1. monoclinic Sr₃MgIn₂ [P2/m]: HSE06 hybrid DFT volume 34.7 Å³ per atom
2. Ba2FeNbO6 [P4/mmm]: r2SCAN meta-GGA (remark: not the ground state) lattice constant a 4.033 Å, lattice constant c 8.268 Å
3. Ta2CN [P-6m2], (11-20) surface, 4.5 Å film: optB88-vdW work function 4.45 eV
4. MoNiSi [Pnma], (100) surface, 11.9 Å film: SOGGA (remark: doubtful: it includes the strain energy of another functional's geometry) surface energy 3.39 J/m²
5. tetragonal SrPtNiGa₂ [P4/nmm], neutral vacant Ga site (4-fold site), 30-atom host supercell: r2SCAN meta-GGA density of states within about 0.4 eV of the Fermi level 0.489 states/eV per atom
6. tetragonal AuCu₃ [I4/mmm], neutral vacant Cu site (site 1 of 2), 32-atom host supercell: r2SCAN meta-GGA mean outward shift of the defect site's first shell of neighbours -0.020 Å, largest shift of a host atom 0.073 Å
7. rhombohedral Th₃N₄ [R-3m], neutral vacant Th site (6-fold site), 28-atom host supercell: SOGGA (remark: doubtful) net spin moment of the cell 0.219 μB, largest spin moment on one atom 0.017 μB
8. tetragonal SnSe [I4/m]: DFT (PBEsol) volume 31.7 Å³ per atom [experiment: SnSe (Fm-3m): volume = 27.27 Å³/atom (diffraction)]
9. orthorhombic Cu₂ZnPbTe₄ [Fmm2]: PET-OMat-S (machine-learned potential) volume 30.2 Å³ per atom
10. monoclinic Ba₃Ag₄Sn₂ [C2/m], (1 1 0)-oriented surface, thickness t = 8.9 Å: r2SCAN meta-GGA work function 3.39 eV
11. Ba2CdAsBi [Cmc21]: DFT (PBEsol) shear modulus (Hill average) 19.22 GPa, Young's modulus (Hill average) 48.79 GPa, Poisson's ratio (Hill average) 0.269, longitudinal speed of sound in a polycrystal 3.080 km/s, transverse speed of sound in a polycrystal 1.731 km/s, elastic Debye temperature 175.8 K
12. tetragonal Cu₂HgSnTe₄ [I-42m], Pb substitutional on Cu, doped with 25% lead: r2SCAN meta-GGA lattice constant a 6.485 Å, lattice constant c 12.64 Å, mean distance from the doped site to its 4 nearest neighbours 3.099 Å, change in volume per atom 9.744 %
13. hexagonal TaNiCu [P-6m2]: PBEsol+DMFT computed band gap 0.00 eV
14. orthorhombic MgCdHgS₃ [Imm2], (0 1 0)-oriented surface, thickness t = 4.1 Å: r2SCAN meta-GGA electron affinity 3.86 eV
15. rhombohedral HfTi₂C₂ [R-3m], (11-20)-oriented surface, thickness t = 4.7 Å: r2SCAN meta-GGA work function 3.31 eV
16. Ba2LaZrO6 [C2/m]: BEEF-vdW density of states within about 0.4 eV of the Fermi level 0.957 states/eV per atom